L12 TaIr3 [Pm-3m] by DFT-PBE -> volume 15.1 Å³ per atom; vs lab value: volume 14.67 Å³/atom (diffraction)
Zn2GaSc3O8 [Cm] by DFT-PBEsol (remark: doubtful: it includes the strain energy of another functional's geometry) -> formation energy -2.68 eV atom⁻¹
TbFe5Sn [Pnma] by DFT-PBE -> volume 15.2 Å³ per atom
cobalt nickel silicide (CoNi4Si10) [I4/mmm], +0.5% biaxial strain in the (001) plane by DFT-PBEsol -> density of states within about 0.4 eV of the Fermi energy 0.233 states/eV per atom, elastic strain energy 0.217 meV atom⁻¹, average in-plane stress (tensile positive) 0.848 GPa
RuCoSi2 [P21], -2% biaxial strain in the (001) plane by MACE-MPA-0 (machine-learned potential) -> volume 11.8 Å³ per atom
tetratantalum hafnium pentacarbide [R-3m], +0.5% biaxial strain in the (0001) plane by PET-OMAD-S (machine-learned potential) -> volume 11.2 Å³ per atom
HfSi3O8 [Fmm2] by DFT (r2SCAN) -> volume 20.2 Å³ per atom
Li-Ni-Cu-Sn compound LiNi3Cu3Sn [Amm2] by DFT (r2SCAN) -> formation energy -0.02 eV atom⁻¹
Ni-Ag-In compound NiAgIn [P3m1], +2% uniaxial strain along [1-100] by CHGNet 0.3.0 (machine-learned potential) -> volume 16.6 Å³ per atom
indium gallium aluminum oxide (InGa2AlO6) [R3] by WC -> theoretical band gap 2.59 eV
stishovite (SiO2) [P42/mnm] by DFT-PBE -> volume 8.0 Å³ per atom; vs lab value: volume 7.75 Å³/atom (diffraction)
platinum cobalt silicide (PtCo2Si3) [P4/mmm] by PET-OMat-S (machine-learned potential) -> formation energy -0.31 eV atom⁻¹